| formula | symmetry | method | result | experiment |
|---|---|---|---|---|
| K2YHf2O2N3 | R-3m | DFT-HSE06 | calculated least direct gap 3.61 eV | - |
| KSnSb | P63mc | DFT-HSE06 | calculated least direct gap 0.72 eV; calculated band gap with spin-orbit coupling 0.56 eV | band gap = 0.54 eV (powder, diffuse reflectance) |
| HfP2O7 | P21 | DFT-HSE06 | calculated least direct gap 7.44 eV; calculated band gap with spin-orbit coupling 7.27 eV | - |
| LiCu2VS4 | P-42m | DFT-HSE06 | calculated least direct gap 2.10 eV; density 2.94 g/cm³; energy above competing phases 13 meV/atom | - |
| Sb2Se3 | P-3m1 | DFT-HSE06 | calculated least direct gap 0.42 eV | Sb2Se3 (orthorhombic, Pnma): smallest direct gap = 1.17 eV (298 K) |
| HgAl2SiAs4 | Pmn21 | DFT-HSE06 | calculated least direct gap 1.78 eV; calculated band gap with spin-orbit coupling 1.68 eV; density 5.17 g/cm³; energy above competing phases 16 meV/atom | - |
| Na2PdS2 | Cmc21 | DFT-PBEsol | calculated least direct gap 1.41 eV | - |
| zinc-blende MnSe | - | DFT-HSE06 | calculated least direct gap 3.26 eV; calculated band gap with spin-orbit coupling 3.21 eV | MnSe (F-43m): band gap = 3.4 eV (film) |
| CsCuZnTiS4 | Pc | HSEsol | calculated least direct gap 3.30 eV; density 3.31 g/cm³ | - |
| HfSnO4 | Cmmm | DFT-PBEsol | calculated least direct gap 2.30 eV | - |
| Cu2HfTe3 | C2/m | DFT-HSE06 | calculated least direct gap 0.71 eV | - |
| P2Te2S | R-3m | HSE06+D3 | calculated least direct gap 0.96 eV; calculated band gap with spin-orbit coupling 0.50 eV; density 5.43 g/cm³; energy above competing phases 195 meV/atom | - |
| Rb3Ge2Br7 | P21/c | DFT-HSE06 | calculated least direct gap 3.69 eV; calculated band gap with spin-orbit coupling 3.59 eV | - |
| TeOBr2 | Imm2 | HSE06+D3 | calculated least direct gap 2.57 eV; calculated band gap with spin-orbit coupling 2.31 eV; density 4.63 g/cm³; energy above competing phases 187 meV/atom | - |
| Pd5Au2O8 | Fdd2 | DFT-r2SCAN | calculated least direct gap 0.27 eV | - |
| Au2InGaTe4 | I222 | DFT-HSE06 | calculated least direct gap 1.19 eV | - |